Zn2NaKP2 in P-3m1, trigonal by HSE06 hybrid DFT (remark: doubtful: it includes the strain energy of another functional's geometry) -> formation energy from the elements -0.50 eV per atom
Rh2TiHfBa2P4 in C222, orthorhombic by r2SCAN+SOC -> formation energy from the elements -1.22 eV per atom
MgCd2Ge3As6 in C2 by optB86b-vdW (remark: doubtful: it includes the strain energy of another functional's geometry) -> formation energy from the elements -0.05 eV per atom
Ga2La in P6/mmm, hexagonal by PET-OMat-S (machine-learned potential) -> formation energy from the elements -0.70 eV per atom [experimental value: formation enthalpy = -207 kJ/mol (298.15 K, liquid gallium solution calorimetry)]
ZnCa4 in I4/m, tetragonal by HSE06 hybrid DFT -> formation energy from the elements -0.05 eV per atom
V3GeS8 in Immm, orthorhombic by DFT (PBEsol) -> formation energy from the elements -0.64 eV per atom
TiCo3Ga4 in P4/mmm by HSE06 hybrid DFT -> formation energy from the elements -0.17 eV per atom
Mg2Pt4Pd2B in I4/mmm by r2SCAN meta-GGA -> formation energy from the elements -0.69 eV per atom
RbKAuSb in Ama2 by DFT (PBEsol) -> formation energy from the elements -0.46 eV per atom
Heusler SnPd2Sc by r2SCAN meta-GGA -> formation energy from the elements -0.90 eV per atom
YInLi2Se4 in P2/m, monoclinic by WC -> formation energy from the elements -1.26 eV per atom
Ni4Ir2NbTa5 in I4/mmm, tetragonal by DFT (PBEsol) -> formation energy from the elements -0.29 eV per atom
GeSi6C in P3m1, trigonal by optB86b-vdW -> formation energy from the elements 0.26 eV per atom
InSc5N6 in Pmmm, orthorhombic by SCAN (remark: doubtful: it includes the strain energy of another functional's geometry) -> formation energy from the elements -1.82 eV per atom
Rb2SeCl4IBr in I4mm, tetragonal by PET-OMat-S+D3(BJ) (machine-learned potential) -> formation energy from the elements -1.33 eV per atom
SrBa3I4Br4 in Pm, monoclinic by r2SCAN+D3(BJ) (remark: doubtful: it includes the strain energy of another functional's geometry) -> formation energy from the elements -2.56 eV per atom